Simulation summary

At the PET-OMat-S (machine-learned potential) level, Zr3NiAuCuAl3 (P-6) shows a lowest optical-branch frequency at the BZ center (negative for an imaginary mode) of 101.8 cm^-1. At the PBEsol level, ZnO shows a cell volume per atom of 11.9 Å³/atom. Experiment gives ZnO (P63mc) a volume of 11.80 Å³/atom (diffraction). At the r2SCAN level, CdHg2S3 (Cmc2_1) shows a cell volume per atom of 25.8 Å³/atom. According to HSE06, AuRhCu2 (P4/mmm) (remark: doubtful: it relaxed to a cell whose proportions differ from the given one's by over 8%) has a lowest optical-branch frequency at the BZ center (negative for an imaginary mode) of 42.75 cm^-1. At the r2SCAN+SOC level, Hf2ZrMoSi2 (Fmm2) shows a near-Fermi-level density of states (DOS, window half-width ≈ 0.2 eV) of 0.634 states/eV per atom. According to GFN1-xTB (tight binding), wurtzite InN (P63mc) (-1.6% uniaxial strain along [11-20]) has a total energy per atom referenced to zero strain of 1.160 meV/atom and an axial stress under uniaxial loading (tensile positive) of -1.333 GPa. According to PBEsol, RbBaSb (P4/nmm) (remark: doubtful) has an orientationally averaged electronic relative permittivity ε_r,∞ of 6.018, an orientation-averaged phonon thermal conductivity at room temperature of 1.158 W m⁻¹ K⁻¹, a basal-plane (⊥ c) lattice thermal conductivity at room temperature of 1.276 W m⁻¹ K⁻¹, a κ_L along the c axis at room temperature of 0.923 W m⁻¹ K⁻¹, an average lattice thermal conductivity of the isotopically pure crystal at room temperature of 1.160 W m⁻¹ K⁻¹ and an orientationally averaged refractive index in the long-wavelength limit of 2.453. At the PBEsol level, Hf2ZrVN2 (Pm) shows a K_0 of 205 GPa. At the r2SCAN+SOC level, WTa2V3C3 (P3m1) shows a near-Fermi-level density of states (DOS, window half-width ≈ 0.2 eV) of 0.415 states/eV per atom. According to HSE06, Sr2Ca2Bi2S (I4/mmm) (-4.5% axial strain in the [001] direction) has a calculated direct band gap of 1.024 eV, a total energy per atom referenced to zero strain of 19.72 meV/atom and an axial stress under uniaxial loading (tensile positive) of -4.351 GPa. At the GW (G0W0 from r2SCAN) level, PbCdSTe (R3m) shows a calculated E_g of 1.52 eV. At the optB88-vdW level, TiMo5Pt2 (P-4m2) shows a near-Fermi-level density of states (DOS, window half-width ≈ 0.2 eV) of 1.103 states/eV per atom.